First-principles data

## polar Pca2₁ phase of Hf₀.₅Zr₀.₅O₂ with 12.5 cat.% Ce, (001) film at +2% biaxial strain, one quasi-random Hf14Zr14Ce4O64 cell
DFT (PBEsol) results
remark: not checked against measurements
a-axis length: 5.383 angstrom
unit-cell parameter b: 5.189 angstrom
cell parameter c: 5.051 angstrom

## scandium-doped wurtzite AlN (27.1% of cation sites), (0001) film at -1% biaxial strain, one quasi-random Al35Sc13N48 cell
r2SCAN+rVV10 results
remark: not checked against measurements
a-axis length: 3.196 angstrom
cell parameter c: 5.059 angstrom

## Pca2₁ Hf₀.₅Zr₀.₅O₂ with 6.25% Gd on cation sites, compensated by vacancies on 1.56% of O sites, (001) film at 0% biaxial strain, one quasi-random Hf15Zr15Gd2O63 cell
r2SCAN meta-GGA results
remark: not checked against measurements
a-axis length: 5.284 angstrom
unit-cell parameter b: 5.070 angstrom
cell parameter c: 5.110 angstrom

## rutile TiO2 with 1 Hf for Ti in 8 formula units, (101) film clamped to the lattice of RuO2, space group P-1, the ideal rutile cell's axes
DFT (PBEsol) results
remark: not checked against measurements; for one orientation of the dopants
unit-cell dimension a: 4.631 angstrom
b lattice parameter: 4.466 angstrom
unit-cell edge length c: 2.994 angstrom
Vf.u.: 30.94 Å3
largest absolute difference between a cell angle and 90°: 1.9 degrees

## B2 ZrRu (Pm-3m)
RPBE results
unit cell dimension a: 3.289 angstrom
observed: a = 3.25 Å (diffraction)

## layered hexagonal (held flat) Ga0.75Sc0.25N with Y on 12.5% of the cation sites, stress-free, one quasi-random Ga30Sc12Y6N48 cell
r2SCAN meta-GGA results
remark: not checked against measurements
a-axis length: 3.502 angstrom
cell parameter c: 4.659 angstrom

## wurtzite-phase ZnO with an uncompensated oxygen vacancy concentration of 6.25% of O sites, stress-free, Zn48O45 cell
r2SCAN meta-GGA results
remark: not checked against measurements
a-axis length: 3.205 angstrom
cell parameter c: 5.153 angstrom

## wurtzite Al0.67Sc0.33N with Ga on 16.7% of the cation sites, (0001) film at -3% biaxial strain, one quasi-random Al24Sc16Ga8N48 cell
r2SCAN+rVV10 results
remark: not checked against measurements
a-axis length: 3.172 angstrom
cell parameter c: 5.215 angstrom

## α-MgPd₃ (I4/mmm)
r2SCAN meta-GGA results
unit cell dimension a: 3.929 angstrom
cell parameter along the c axis: 15.742 angstrom
observed: a = 3.923, c = 15.653 Å (powder X-ray diffraction)

## ZrO₂ in the polar orthorhombic Pca2_1 structure with Ga replacing 6.25% and Sc replacing 6.25% of the cations, charge-balanced by vacancies on 3.12% of the O sites, stress-free, one quasi-random Zr28Ga2Sc2O62 cell
r2SCAN meta-GGA results
remark: not checked against measurements; the polar phase is strongly distorted
a-axis length: 5.271 angstrom
unit-cell parameter b: 5.079 angstrom
cell parameter c: 5.095 angstrom

## rutile TiO₂, (110) film at -1% biaxial strain, space group Cmmm, the ideal rutile cell's axes a ≤ b
DFT-LDA results
remark: not checked against measurements; its symmetry isn't settled
unit-cell dimension a: 4.537 angstrom
b lattice parameter: 4.537 angstrom
unit-cell edge length c: 2.890 angstrom
Vf.u.: 29.75 Å3
largest absolute difference between a cell angle and 90°: 0.8 degrees

## layered hexagonal (held flat) AlN with Mg on 8.33% of the cation sites and Ti on 8.33% of the cation sites, stress-free, one quasi-random Al40Mg4Ti4N48 cell
r2SCAN meta-GGA results
remark: not checked against measurements
a-axis length: 3.329 angstrom
cell parameter c: 4.171 angstrom

## wurtzite-structure AlN containing 16.7 at.% calcium and 16.7 at.% titanium relative to total cations, (0001) film at -1% biaxial strain, one quasi-random Al32Ca8Ti8N48 cell
r2SCAN+rVV10 results
remark: not checked against measurements
a-axis length: 3.217 angstrom
cell parameter c: 5.145 angstrom

## rock salt Zn0.67Mg0.33O with Ga on 12.5% of the cation sites and compensating vacancies on 6.25% of the cation sites, stress-free, one quasi-random Zn23Mg16Ga6O48 cell
DFT-LDA results
remark: not checked against measurements
a-axis length: 4.181 angstrom

## CrB-type SiZr
RPBE results
unit cell dimension a: 3.797 angstrom
b-axis lattice constant: 10.0116 angstrom
cell parameter along the c axis: 3.7897 angstrom
observed: a = 3.752, b = 9.9, c = 3.749 Å (powder, Debye-Scherrer X-ray diffraction, on the paper's own axes)

## Al₀.₇₅Sc₀.₂₅N, layered hexagonal, buckling suppressed by constraint, Ga dopant on 25% of cation sites, stress-free, one quasi-random Al24Sc12Ga12N48 cell
r2SCAN meta-GGA results
a-axis length: 3.406 angstrom
cell parameter c: 4.363 angstrom

## ferroelectric Pca21-phase ZrO₂ with uncompensated V_O (1.56% of O sites), (111) film at -2% biaxial strain, Zr32O63 cell
DFT-LDA results
remark: not checked against measurements
a-axis length: 5.165 angstrom
unit-cell parameter b: 4.981 angstrom
cell parameter c: 4.987 angstrom

## polar Pca2₁ phase of ZrO₂ with 12.5 cat.% Ti, (111) film at +2% biaxial strain, one quasi-random Zr28Ti4O64 cell
r2SCAN+rVV10 results
remark: not checked against measurements; the polar phase is strongly distorted
a-axis length: 5.336 angstrom
unit-cell parameter b: 5.049 angstrom
cell parameter c: 5.083 angstrom

## rock-salt MgO, (001) film at -2% biaxial strain, space group I4/mmm, pseudocubic axes a ≤ b
DFT (PBEsol) results
remark: not checked against measurements
unit-cell dimension a: 4.126 angstrom
b lattice parameter: 4.126 angstrom
unit-cell edge length c: 4.265 angstrom
Vf.u.: 18.16 Å3

## rs-Al₀.₇₅Sc₀.₂₅N doped with 12.5 cat.% Be and compensated by V_N on 4.17% of the N sites, stress-free, one quasi-random Al30Sc12Be6N46 cell
DFT-LDA results
remark: not checked against measurements
a-axis length: 4.143 angstrom

## HfNi₃ (R3̄m)
r2SCAN meta-GGA results
a (hexagonal axes): 5.233 angstrom
lattice parameter c (hexagonal setting): 19.090 angstrom

## perovskite modification of CaHfO₃, (001) film at +1% biaxial strain, space group P21/m, pseudocubic axes a ≤ b
r2SCAN+rVV10 results
remark: not checked against measurements
unit-cell dimension a: 4.016 angstrom
b lattice parameter: 4.016 angstrom
unit-cell edge length c: 3.957 angstrom
Vf.u.: 63.78 Å3
mean interoctahedral B–X–B bond angle: 146.6 degrees
largest absolute difference between a cell angle and 90°: 1.9 degrees

## ZrO₂ in the polar orthorhombic Pca2_1 structure with Y replacing 12.5% and Ti replacing 6.25% of the cations, charge-balanced by vacancies on 3.12% of the O sites, stress-free, one quasi-random Zr26Y4Ti2O62 cell
DFT-LDA results
remark: not checked against measurements; the polar phase is strongly distorted
a-axis length: 5.167 angstrom
unit-cell parameter b: 5.059 angstrom
cell parameter c: 5.060 angstrom

## scandium-doped wurtzite GaN (50% of cation sites), (0001) film at -2% biaxial strain, one quasi-random Ga24Sc24N48 cell
DFT-LDA results
remark: not checked against measurements
a-axis length: 3.291 angstrom
cell parameter c: 5.183 angstrom